[r2SCAN+rVV10] MgRh2Ge (space group Fm-3m), (110) surface: γ_surf = 1.54 J m⁻²
[GW (G0W0@r2SCAN)] calciotantite (CaTa4O11), start: r²SCAN: theoretical E_gap = 5.47 eV [lab value: band gap = 4.5 eV (optical transmission)]
[r2SCAN+rVV10] ThNI (space group P4/nmm): mean atomic volume = 26.1 Å3/atom
[GGA-PBEsol] Hf3C2N (space group P-3m1), (10-13) surface: γ_surf = 2.24 J m⁻²
[r²SCAN] Ti3Ta2C4 (31-2) surface (space group C2/m) (remark: on (31−2), O next to Ta, H to C and Ta): r²SCAN barrier height ΔE‡ for dissociating adsorbed H2O = 0.37 eV, transition-state energy ETS for dissociative adsorption of H2O (r²SCAN) = -0.406 eV
[r2SCAN, against HSE06's band edges] Sr5Au2O8 (space group I4/mmm), Na substitutional on Sr: depth of the defect's deepest level from the nearer band edge = 0.53 eV, dopant acceptor ionisation energy from the valence-band edge = 0.53 eV
[HSE06] Li2Cr3TiO8 (space group C2/m): mean atomic volume = 10.1 Å3/atom
[the study of doping limits (r2SCAN, against HSE06's band edges)] Ag2CdZn3Ga2S8 (space group P1): n-type doping limit below the conduction band minimum = 0.73 eV, p-type doping limit relative to the valence band maximum = 0.68 eV, larger of the n-type and p-type doping limits = 0.73 eV
[r2SCAN+rVV10] BaPbO3 (space group Imma): shear elastic modulus = 39 GPa, modulus of elasticity = 106 GPa
[HSE06] triclinic Sr2V2O7: theoretical E_gap = 5.06 eV [lab value: band gap = 2.97 eV (powder, UV-visible absorption edge)]
[r²SCAN] chalcopyrite AgGaSe2 (110) surface (space group I-42d): E_vac − E_VBM = 5.93 eV
[r²SCAN] CrMo17N36 (11-20) surface (space group R3m), spin-unpolarized: γ_surf = 3.26 J m⁻²
[r2SCAN+rVV10] monoclinic Ga2S3 (space group Cc): ΔEf = -0.81 eV per atom [lab value: formation enthalpy = -122.8 kcal/mol (298 K)]
[r²SCAN] YNi4Zn8 (space group I4/mmm): mass density = 7.89 g/cc, decomposition energy (negative if stable) = 15 meV per atom, crystal binding energy relative to isolated atoms = 2.96 eV per atom, electronic density of states at the Fermi level N(EF) = 0.50 per eV per atom
[r²SCAN] MgNi3B2 (10-11) surface (space group P6422), spin-unpolarized: E_vac − EF = 4.45 eV
[r2SCANh] chalcopyrite-type CuPN2: ΔEf = -0.32 eV per atom
[a calculation of effective masses (r2SCAN on HSE06's structure, without spin-orbit coupling)] PbB4O7 (space group Pmn21): vertical energy spacing from the valence band edge to the next band below = 0.38 eV
[r²SCAN] Ni5IrGa2 (010) surface (space group Pbam): E_vac − EF = 4.25 eV
[GGA-PBEsol] ε-Ti2N (space group P42/mnm), (310) surface: γ_surf = 2.74 J m⁻²
[derived from a search for surface states (r2SCAN)] BaAuO2 (space group C2/m): semilocal Eg(surface)/Eg(bulk) = 92 %
[r²SCAN] Mn3InC (100) surface (space group Pm-3m) (remark: on the Mn2C side of (100), next to Mn): CH4 dissociated-state energy with the fragments next to each other (r2SCAN meta-GGA) = 0.89 eV
[HSE06 with spin-orbit coupling where it matters, over all directions] Ca3Al2P4 (space group C2/c), carriers: electrons: electron band mass = 0.81 m0
[r²SCAN] Rb2CdSiSe4 (space group I-42m), (110) surface: E_vac − E_VBM = 3.52 eV
[r²SCAN] Ru4ZnP2 (space group P4/mmm): theoretical E_gap = 0.00 eV